Computed values

r2SCAN predicts that ordered In₀.₈Ga₀.₂P₀.₆As₀.₄ (R3m, No. 160) (+1.5% uniaxial strain along [11-20]) has a total energy per atom referenced to zero strain of 1.578 meV/atom and a uniaxial stress (+ tensile, − compressive) of 1.301 GPa. r2SCAN+D3(BJ) gives ordered Hf₀.₅Zr₀.₅PtS₃Se (Cm, No. 8) a formation energy per atom of -1.2 eV per atom. rVV10 gives ZrW₂S₅Se (Cm, No. 8) (remark: without LO-TO splitting) an ω_max(Γ) of 405 1/cm. r2SCAN gives Ga2CS (I-42d) (-1.2% biaxial strain in the (100) plane) a mass density of 4.895 g/cc and a strain along the (100) plane normal of 1.065 %. PBEsol predicts that HfRu₂Si₂ (I4/mmm, No. 139) (remark: without LO-TO splitting) has an ω_max(Γ) of 520 1/cm. optB88-vdW gives TiMo₅Ge₂ (P-4m2, No. 115) an atomic volume of 15 Å^3/atom. r2SCAN gives Cs₃Au₂Br (P4/mmm, No. 123) a lattice parameter a of 4.290 Å, a c lattice constant of 12.93 Å, a mass density of 6.091 g/cc, an avg. NN distance r_NN of 3.708 Å and an average bond length from Br to its 8 closest atoms of 3.720 Å. Stillinger-Weber (force field) gives ordered Cd₀.₂₅Zn₀.₇₅S₀.₂₅Se₀.₇₅ (P3m1, No. 156) (remark: without LO-TO splitting) an ω_max(Γ) of 429 1/cm. PBEsol gives TiPt₃S₆Te₂ (P3m1, No. 156) (remark: doubtful: it includes the strain energy of another functional's geometry) a formation energy per atom of -0.2 eV per atom. HISS+SOC predicts that Mg₄Bi₂AsPO₁₂ (Amm2, No. 38) (remark: doubtful: it includes the strain energy of another functional's geometry) has an E_mix (ref. Mg₂BiPO₆ and Mg₂BiAsO₆, both Cmcm) of 3.515 meV/atom. r2SCAN gives SrBi₂Ga₂O₇ (R32, No. 155) (on the lattice of SrBi2Al2O7) an avg. NN distance r_NN of 1.926 Å and a ⟨d⟩ from the Ga site to its 4 NNs of 1.829 Å. HSE06 predicts that CrGaS₃ (Cmc2₁, No. 36) has a maximum spin magnetic moment on a single atom of 2.976 μB. TM predicts that LaPtGeN (P4/nmm, No. 129) has a formation energy per atom of -1.0 eV per atom. PET-MAD-S 1.6 (machine-learned potential) predicts that NaBe4As3 (R-3m) has a minimum optical phonon frequency ω_min at the Γ point (imaginary modes negative) of 81.82 1/cm. SCAN+rVV10 gives InGeGaTe3 (I4mm) a formation energy per atom of -0.2 eV per atom. PBEsol predicts that Ti4GaSn (P-6m2) (-4.5% biaxial strain in the (11-20) plane, other dimensions held) has a density of states within about 0.2 eV of the Fermi energy of 0.890 states/eV per atom, a total energy per atom referenced to zero strain of 69.84 meV/atom and an average in-plane stress (tensile positive) of -16.88 GPa. PET-OMAD-S+D3(BJ) (machine-learned potential) predicts that H (Pa-3, No. 205) (at 3 GPa) (remark: without LO-TO splitting) has an ω_max(Γ) of 4097 1/cm. Experimentally, H2 (P63/mmc) at ambient pressure has a highest zone-centre phonon of 4150 cm⁻¹ (coherent Raman spectroscopy of the Q1(0) vibron). MACE-MPA-0 (machine-learned potential) gives rock-salt CdS (Fm-3m) (+0.5% uniaxial strain along [111]) an atomic volume of 21 Å^3/atom. Measurements on unstrained CdS (F-43m) find a volume of 24.81 Å³/atom (diffraction). PET-OMAD-S (machine-learned potential) gives Ti₂AgB₂ (Cmmm, No. 65) an atomic volume of 12 Å^3/atom. SevenNet-0 (machine-learned potential) predicts that NbS (P-6m2, No. 187) (remark: without LO-TO splitting) has an ω_max(Γ) of 271 1/cm. r2SCAN gives ScCo2In (Fm-3m) a formation energy per atom of -0.2 eV per atom. WC predicts that Al3Ga (Pm-3m) has a density of states within about 0.2 eV of the Fermi energy of 0.387 states/eV per atom and a mean Fermi speed of 12.41 10⁵ m/s. SevenNet-0 (machine-learned potential) predicts that MgAgZn₂ (P4/mmm, No. 123) has an atomic volume of 17 Å^3/atom. PBEsol gives NaLiMgTe₂ (P3m1, No. 156) an elastic-constant Debye temperature T_D of 205.1 K.